First-principles data

GGA-PBE predicts that Ge₂SiSn₃ in P3m1, #156 has a formation energy of 0.14 eV/atom.

GGA-PBEsol predicts that the (001) surface of rock-salt TiN in Fm-3m (12.6 Å film) has a surface energy of 1.46 J/m2.

LDA gives Cu substituting for Li (site 1 of 2) in TiNb3Li4 in R-3m (under -1% of biaxial strain in the (111) plane, 1 in 16) (remark: doubtful: it includes the strain energy of another functional's geometry) a substitution energy of -1.01 eV.

RPBE predicts that a Sb_{Sn} center (site 1 of 3) in Au₂CuSn₃ in P3̄m1, #164 (doped with 16.7% antimony) has a density of states within about 0.4 eV of the Fermi level of 0.390 states/eV per atom.

WC gives the (110) surface of PtAgCu2 in Pmm2 (6.6 Å film) (remark: doubtful: it includes the strain energy of another functional's geometry) a surface energy of 1.64 J/m2.

BLYP gives an isolated sheet of HfS₄Zr an ionization energy of 6.21 eV.

HSE gives a sheet of Mg2Fe2Cl2I5Br (remark: doubtful: the run may have ended in a false, metastable or unconverged electronic or spin state) a calculated band gap of 2.66 eV.

GGA-PBEsol predicts that BaCa₂F₈Sr in P2/m, #10 has a density of 4.087 g/cm³, a mean distance to the nearest neighbour of 2.387 Å, a lattice constant a of 6.967 Å, a lattice constant b of 4.033 Å, a lattice constant c of 7.024 Å and a β of the conventional cell of 109.8 °.

r²SCAN predicts that a Cu_{Ag} center in AgMg₂Zn in Fm3̄m, #225 (1 out of 8) has a density of states within about 0.4 eV of the Fermi level of 0.251 states/eV per atom.

GGA-PBE gives the (100) surface of CaLi₂ in I4/mmm, #139 (9.5 Å thick layer) (remark: doubtful: it includes the strain energy of another functional's geometry) a surface energy of 0.51 J/m2.

PET-OMat-S+D3(BJ) (machine-learned potential) predicts that an isolated sheet of CdI2-type hafnium(IV) selenide (4-layer) has a cleavage energy of 0.45 J/m2.

r²SCAN predicts that the (100) surface of LaPd2Ge2 in I4/mmm (8.7 Å film) has a calculated band gap of 0.00 eV. Measurements on bulk LaPd2Ge2 (I4/mmm) find a band gap of 0 eV (a metal, no gap).

LDA gives P substituting for S (site 3 of 3) in W2S3Se in P3m1 (1 in 12) (remark: doubtful: it includes the strain energy of another functional's geometry) a substitution energy of 1.81 eV.

GGA-PBEsol predicts that the (110) surface of Bi₂La in Cmce, #64 (9.2 Å thick layer) has a density of states within about 0.2 eV of the Fermi level of 0.814 states/eV per atom.

MACE-MPA-0 (machine-learned potential) gives the (0001) surface of GaInO₃ in R3̄, #148 (14.1 Å thick layer) a surface energy of 1.20 J/m2.

HSEsol predicts that a Ni_{Li} center (site 3 of 3) in Li₇O₆Ta in R3, #146 (doped with 14.3% nickel) has a calculated gap between filled and empty levels of 0.000 eV, a net spin moment of the cell of 1 μB and a largest spin moment on one atom of 1.048 μB.

rev-vdW-DF2 gives Ga substituting for Ge (next to 1 S and 2 Se) in SnGe3SSe3 in Pm (1 in 12) a calculated gap between filled and empty levels of 0.039 eV.

PET-OMat-S+D3(BJ) (machine-learned potential) gives Al₂NP in R3m, #160 a shear modulus (Hill average) of 60.80 GPa, a Young's modulus (Hill average) of 155.3 GPa, an elastic constant C11 of 192.3 GPa, an elastic constant C12 of 54.26 GPa, an elastic constant C13 of 74.35 GPa and an elastic constant C33 of 276.2 GPa.

r²SCAN+rVV10 predicts that PbO in P4/nmm has a volume of 19.8 Å³/atom. When it is measured, the volume is 19.88 Å³/atom (300 K, diffraction).

r²SCAN+D4 predicts that the (112̄0) surface of In₅P₃Sb₂ in R3m, #160 (6.5 Å thick layer) has an ionization energy of 5.14 eV.

GGA-PBE gives the (010) surface of MgZn2O3 in Imm2 (14.5 Å film) an electron affinity of 4.65 eV.

r²SCAN predicts that C₃GeSi₄ in Cm, #8 has a density of states within about 0.2 eV of the Fermi level of 0.120 states/eV per atom.

r²SCAN+rVV10 gives Sn substituting for Ge in SiGe in Imm2 (1 in 16) (remark: doubtful: it includes the strain energy of another functional's geometry) a substitution energy of 0.38 eV.

GGA-PBE gives HfN₃NbZr in Imm2, #44 a volume of 11.6 Å³/atom.